Computed values

PBE0 run on HfSiO4 (space group F-43m) finished: calculated minimum vertical band gap = 7.034 eV
PBE0@PBE run on KMgLaTeO6 (space group F-43m) finished: calculated minimum vertical band gap = 4.813 eV
HSE03 run on TiSn2SSe5 (space group No. 156) finished: calculated minimum vertical band gap = 0.792 eV
PBE0@PBE run on Ga4TeSe2S (space group No. 156) finished: calculated minimum vertical band gap = 1.974 eV
hybrid DFT (HSE06) run on Zn3SeTe2 (space group No. 156) finished: calculated minimum vertical band gap = 1.663 eV
DFT-PBE run on Mo4Te7S (space group No. 8) finished: calculated minimum vertical band gap = 0.794 eV
HSE06@PBE run on Sn2GeSiO8 (space group No. 5), -3% uniaxial strain along [100] finished: calculated minimum vertical band gap = 4.402 eV
DFT (r2SCAN) run on double perovskite dicesium sodium yttrium hexachloride finished: calculated minimum vertical band gap = 5.637 eV
hybrid DFT (HSE06) run on InGaN2 (space group No. 166) finished: calculated minimum vertical band gap = 1.871 eV [expt.: In0.5Ga0.5N (alloy, wurtzite, P63mc): band gap = 1.75 eV (film, 295 K, optical absorption)]
DFT-PBEsol run on beta-trilithium vanadate, -1.6% uniaxial strain along [010] finished: calculated minimum vertical band gap = 3.986 eV [expt.: unstrained Li3VO4 (Pmn21): optical gap = 3.87 eV (single crystal, UV-visible transmission edge)]
PBE0 run on MgZnO2 (space group R3m), +2.4% biaxial strain in the (0001) plane, other dimensions held finished: calculated minimum vertical band gap = 3.933 eV [expt.: MgZnO2 (alloy, P63mc): band gap = 4.5 eV (film)]
DFT-PBEsol run on lutetium(III) fluoride (LuF3) (space group No. 221), on the lattice of ScF3 finished: calculated minimum vertical band gap = 5.239 eV
GW (G₀W₀@PBE) run on S (space group P3121) finished: calculated minimum vertical band gap = 4.396 eV
vdW-DF-cx run on Pb5Se3Te2 (space group No. 12) finished: calculated minimum vertical band gap = 0.516 eV
WC run on Si5Ge11 (space group No. 156) (remark: doubtful: the gap is so narrow that the bands may be crossed or inverted) finished: calculated minimum vertical band gap = 0.086 eV
HSE06@PBE run on sodium orthothiostannate (Na4SnS4) (space group No. 114), -2% uniaxial strain along [110] finished: calculated minimum vertical band gap = 3.034 eV
DFT (r2SCAN) run on Hf2ZrGeO8 (space group No. 3), on the lattice of Hf2TiGeO8 finished: calculated minimum vertical band gap = 4.733 eV
PBE0 run on Al4AsSb3 (space group No. 8), -0.75% biaxial strain in the (010) plane finished: calculated minimum vertical band gap = 2.100 eV
WC run on Sc4Se3Te3 (space group No. 5) finished: calculated minimum vertical band gap = 0.748 eV
DFT (LDA) run on CsBiF4 (space group No. 166) finished: calculated minimum vertical band gap = 4.549 eV
DFT-PBEsol run on Sr2TiSnO6 (space group No. 87), -1.6% uniaxial strain along [100] finished: calculated minimum vertical band gap = 3.150 eV
LDA (VWN) run on Zn2SSe (space group No. 115), +1.2% uniaxial strain along [001] finished: calculated minimum vertical band gap = 1.195 eV
GW (G₀W₀@PBE) run on rutile titanium(IV) oxide (space group No. 136), +2.4% uniaxial strain along [001], other dimensions held finished: calculated minimum vertical band gap = 2.983 eV [expt.: unstrained TiO2 (rutile, P42/mnm): smallest direct gap = 3.2 eV]
DFT-PBEsol run on Ge3SiO8 (space group No. 10) finished: calculated minimum vertical band gap = 2.072 eV
HSE06@PBE run on Mg3Zn5O8 (space group No. 6), +1% uniaxial strain along [001] finished: calculated minimum vertical band gap = 3.381 eV
HSE06@PBE run on sodium yttrium sulfide (NaYS2) (space group No. 166) finished: calculated minimum vertical band gap = 4.283 eV
HSE03 run on GeZrO4 (space group No. 115), on the lattice of HfZrO4 finished: calculated minimum vertical band gap = 1.179 eV
DFT-PBE run on GeSi2N4 (space group No. 6) finished: calculated minimum vertical band gap = 3.600 eV
RPBE+D3 run on lithium fluoride (LiF), +1% biaxial strain in the (001) plane, other dimensions held finished: calculated minimum vertical band gap = 8.870 eV [expt.: unstrained LiF (Fm-3m): band gap = 14.2 eV]
DFT-PBEsol run on paraelectric lithium metatantalate, +1.5% biaxial strain in the (0001) plane finished: calculated minimum vertical band gap = 3.219 eV [expt.: unstrained LiTaO3 (R3c): smallest direct gap = 4.9 eV (298 K)]
DFT-PBE run on K2TaSbO6 (space group Fm-3m) finished: calculated minimum vertical band gap = 2.281 eV
PBE+D3 run on SnZnO2 (space group No. 99), at 4 GPa finished: calculated minimum vertical band gap = 1.001 eV